Simulation summary

We ran DFT (LDA) on Bi2O2Se (space group I4/mmm) (at 7.5 gigapascals) and found that its V/N is 16.5 Å³ per atom. Experiment gives Bi2O2Se (I4/mmm) at ambient pressure a volume of 18.49 Å³/atom (diffraction).
We ran PET-OMAD-S (machine-learned potential) on TaMo5 (space group Cmmm) (+1% biaxial strain parallel to (001)) and found that its V/N is 15.8 Å³ per atom.
When CoSi (space group Pnma) (+1.2% biaxial strain parallel to (001)) is calculated with DFT-HSE06, the V/N is 11.3 Å³ per atom.
When hexagonal MoP (under uniaxial strain of +0.8% in the [1-100] direction) is calculated with DFT-PBEsol, the V/N is 14.2 Å³ per atom. Measurements on unstrained MoP (P-6m2) find a volume of 14.35 Å³/atom (diffraction).
When BaScSiF (space group P4/nmm) (+0.75% biaxial strain in the (100) plane) is calculated with HISS, the V/N is 25.4 Å³ per atom.
We ran GFN1-xTB (tight binding) on In2GaAlP4 (space group P3m1) (at 2 gigapascals) and found that its V/N is 23.4 Å³ per atom.
We ran PET-OMAD-S (machine-learned potential) on Lu5InWO12 (space group P1) and found that its V/N is 12.8 Å³ per atom.
We ran GFN1-xTB (tight binding) on ordered Ge0.8Sn0.2 (space group R3m) and found that its V/N is 25.8 Å³ per atom.
We ran r²SCAN+D3(BJ) on Au2AsPSe8 (space group P1) and found that its V/N is 29.0 Å³ per atom.
When Ag3SbTe3 (space group R3c) is calculated with DFT-PBEsol, the V/N is 27.3 Å³ per atom.
When Sc5Y3N8 (space group P4mm) is calculated with DFT-r2SCAN, the V/N is 12.7 Å³ per atom.
We ran DFT-r2SCAN on InB3P4 (space group Cm) and found that its V/N is 14.7 Å³ per atom.
When PbS2 (space group Pa-3) is calculated with PET-OMAD-S (machine-learned potential), the V/N is 26.8 Å³ per atom.
When CsGaS2 (space group R-3m) is calculated with DFT-r2SCAN, the V/N is 24.0 Å³ per atom. When CsGaS2 (C2/c) is measured, the volume is 30.83 Å³/atom (diffraction).
When Ba3Hf2TiP6 (space group C2/m) is calculated with DFT-PBEsol, the V/N is 23.0 Å³ per atom.
When Pb3Te4 (space group R-3m) is calculated with r²SCAN+rVV10, the V/N is 33.9 Å³ per atom.
When In4BAs4Sb (space group R3m) is calculated with DFT-PBEsol, the V/N is 26.1 Å³ per atom.
When PbMgSe2 (space group R3m) is calculated with rVV10, the V/N is 29.9 Å³ per atom.
When NaBeAs (space group P4/nmm) is calculated with DFT-r2SCAN, the V/N is 17.2 Å³ per atom. When NaBeAs (P63/mmc) is measured, the volume is 18.85 Å³/atom (diffraction).
When AlB4P3As2 (space group R3m) (at 1.5 gigapascals) is calculated with DFT-PBEsol, the V/N is 13.8 Å³ per atom.
We ran DFT-r2SCAN on Ti2CoRuPt2Al2 (space group C222) and found that its V/N is 14.2 Å³ per atom.
We ran SevenNet-0 (machine-learned potential) on La3AsS2 (space group Immm) and found that its V/N is 26.7 Å³ per atom.
When ordered Mg0.5Zn0.5Te (space group R3m) (+1.5% biaxial strain parallel to (0001)) is calculated with PET-OMat-S (machine-learned potential), the V/N is 32.7 Å³ per atom.
When RaCd2Sb2 (space group P-3m1) is calculated with PET-MAD-S 1.6 (machine-learned potential), the V/N is 34.2 Å³ per atom.
When Ag3Al2GaS6 (space group P31m) is calculated with DFT-HSE06, the V/N is 18.6 Å³ per atom.
We ran rigid-ion Morse (force field) on tetragonal GeO2 (under uniaxial strain of +0.8% in the [001] direction) and found that its V/N is 9.4 Å³ per atom. In experiments on unstrained GeO2 (P42/mnm), the volume is 9.21 Å³/atom (diffraction).
We ran PET-OMat-S (machine-learned potential) on AuBiS2 (space group R-3m) (+1.5% biaxial strain in the (0001) plane) and found that its V/N is 30.2 Å³ per atom.
We ran LAK on Sr2MgSe3 (space group Immm) and found that its V/N is 28.2 Å³ per atom.
We ran DFT-PBEsol on HfTa2Mo (space group P4/mmm) and found that its V/N is 17.9 Å³ per atom.
When VWNbC3 (space group Imm2) is calculated with DFT-r2SCAN, the V/N is 10.2 Å³ per atom.
We ran Stillinger-Weber (force field) on ZnHgSeTe (space group P3m1) (-1.5% biaxial strain parallel to (001)) and found that its V/N is 27.4 Å³ per atom.
When TiMoCN (space group P-6) is calculated with DFT-r2SCAN, the V/N is 10.8 Å³ per atom.